DFT results

According to PET-MAD-S 1.6+D3(BJ) (machine-learned potential), RbK5F6 in C2/m has a polycrystalline shear modulus in the Voigt-Reuss-Hill approximation of 20.31 GPa, a modulus of elasticity (Hill average) of 51.38 GPa, a largest normal-mode wavenumber at the simulation cell's Brillouin-zone center of 272.8 cm^-1, a mixing energy relative to KF and RbF in the Fm-3m structure of 3.781 meV per atom, a Poisson's ratio νH in the Hill approximation of 0.265 and an isotropic aggregate VP of 4.705 km/s. At the WC level, a (111) slab of face-centered cubic Pd (thickness t = 8.9 Å) shows a vacuum work function of 5.36 eV. Experimentally, it has a work function of 5.55 eV ((111) face). According to MACE-MPA-0 (machine-learned potential), the (110) surface of YCu in Pm-3m (7.4 Å film) has a γ_surf of 0.98 J/m2. According to r2SCAN meta-GGA, a (100) slab of Cs2S3 in Cmc21 (thickness t = 15.1 Å) has a computed energy gap of 1.76 eV. At the DFT (PBE) level, Cd substituting for Zn in ZnIn2 in I4/mcm (25% Cd) shows a DOS within ~0.4 eV of EF of 0.391 states/eV per atom. At the r2SCAN meta-GGA level, a neutral Te vacancy in BeTeO4 in I-4 (30-atom cell) shows a net spin magnetization integrated over the cell of 2 μB and a maximum local spin moment of 0.313 μB. At the HSE06 hybrid DFT level, a (100) slab of low cristobalite (SiO2) (thickness t = 5.0 Å) shows a computed direct band gap of 7.633 eV. In experiments on bulk SiO2 (P42/mnm), the optical gap is 8.75 eV (single crystal, 290 K, optical absorption threshold). At the HSE06@PBE level, B4 MgO shows a computed energy gap of 5.07 eV. When MgO (phase not stated) is measured, the band gap is 7.8 eV (bulk value, approximate). According to DFT (PBEsol), Cd substituting for In (4-fold site) in Pt3In7 in Im-3m (1 in 28) has a DOS within ~0.4 eV of EF of 0.258 states/eV per atom. According to DFT (PBE), a (100) slab of SnMnGe in P4/nmm (thickness t = 10.8 Å) (remark: not the ground state) has a DOS within ~0.2 eV of EF of 0.677 states/eV per atom, a spin polarization near the Fermi level of -17.02 % and a maximum local spin moment of 2.844 μB. According to HSE06 hybrid DFT, alpha-VSO5 has a computed occupied-unoccupied gap of 3.247 eV and a maximum local spin moment of 1.074 μB. At the r2SCAN meta-GGA level, a germanium-for-phosphorus substitution in AlGaPSb in R3m (1 in every 7 substituted) shows a DOS within ~0.4 eV of EF of 0.125 states/eV per atom. According to DFT-LDA, a (100) slab of CuPt in C2/m (thickness t = 14.6 Å) (remark: doubtful: it includes the strain energy of another functional's geometry) has a γ_surf of 2.69 J/m2. At the revTPSS level, a (11-20) slab of wurtzite MgSe in P63mc (thickness t = 6.3 Å) shows a valence band maximum below the vacuum level of 6.08 eV. According to r2SCAN meta-GGA, a neutral Al vacancy in ScZnAlO4 in R3m (28-atom cell) has a computed widest band gap in the vicinity of the Fermi level of 3.712 eV and a computed occupied-unoccupied gap of 0.000 eV. According to SevenNet-0+D3(BJ) (machine-learned potential), Hf2SrBaO6 in Cmmm has a V/N of 14.2 Å^3/atom. At the WC level, Al2NiCo in P21 shows a DOS within ~0.2 eV of EF of 0.782 states/eV per atom. At the PET-OMat-S (machine-learned potential) level, CuNiY2Mg in Cmmm shows an incompressibility of 63 GPa. According to DFT (PBE), matlockite-type BaFI in P4/nmm has a V/N of 30.1 Å^3/atom. In experiments on BaFI (P4/nmm), the volume is 28.74 Å³/atom (diffraction). At the DFT (PBEsol) level, beta-Sn3N4 in P63/m shows a unit cell dimension a of 8.831 Å, a unit cell dimension c of 3.434 Å, a volumetric mass density of 5.902 g/cm^3, an average nearest-neighbour interatomic distance of 2.030 Å and a minimum distance between any two atoms of 2.025 Å. As measured, Sn3N4 (γ, spinel, Fd-3m) has a density of 7.42 g/cm³. At the DFT (PBEsol) level, MoReS2Se2 in C2/m shows a DOS within ~0.4 eV of EF of 0.394 states/eV per atom. At the r²SCAN+D4 level, a neutral arsenic vacancy defect (site 1 of 2) in Al4SbAs3 in P-42m (+1.5% biaxial strain in the (001) plane, 64-atom supercell) (remark: doubtful: the moment doesn't fit the electron count, so bands are partly filled on this k-mesh) shows a net spin magnetization integrated over the cell of 0.752 μB and a maximum local spin moment of 0.034 μB. At the DFT (PBE) level, the (11-20) surface of Sn2CGe in P3m1 (3.9 Å film) shows a γ_surf of 0.36 J/m2. According to r2SCAN meta-GGA, a neutral C vacancy in Ti4CN in Cmmm (24-atom cell, from the pure elements) (remark: doubtful: it includes the strain energy of another functional's geometry) has a formation energy E_f of 2.59 eV. At the HSE06@PBE level, TaPO5 in P4/nmm shows a computed energy gap of 5.66 eV. According to HSE06 hybrid DFT, a neutral silicon-on-germanium antisite defect (next to 3 Ge and 1 Si) in SiGe in P3m1 (periodic cell with 32 atoms) has a computed widest band gap in the vicinity of the Fermi level of 1.060 eV and a computed occupied-unoccupied gap of 1.060 eV. As measured, Si0.5Ge0.5 (alloy, amorphous) has an optical gap of 1.43 eV (film, hydrogenated a-Si,Ge:H, about 50 at.% Ge, magnetron sputtered, Tauc plot). According to MACE-MPA-0 (machine-learned potential), a (11-20) slab of WC-type NbN (thickness t = 7.4 Å) has a γ_surf of 2.40 J/m2. At the DFT (PBEsol) level, the (010) surface of MgCd2Zn2Te5 in Imm2 (4.5 Å film) shows a valence band maximum below the vacuum level of 5.43 eV. According to DFT (PBEsol), AlSc4N5 in R-3m has a unit cell dimension a of 3.113 Å and a unit cell dimension c of 37.95 Å. According to DFT (PBEsol), the (111) surface of CoCu2 in Fm-3m (12.8 Å film) (remark: doubtful: the cells may differ in a second way, such as a distortion that only some of them made, so their differences needn't come from the stated change) has a DOS within ~0.2 eV of EF of 1.158 states/eV per atom, a spin polarization near the Fermi level of -74.16 % and a maximum local spin moment of 1.585 μB. At the r2SCAN meta-GGA level, a (001) slab of bcc Cr (thickness t = 7.0 Å) (remark: doubtful) shows a DOS within ~0.2 eV of EF of 1.630 states/eV per atom. According to DFT (PBEsol), HfZrGe2Si2 in C2 has a DOS within ~0.4 eV of EF of 0.328 states/eV per atom.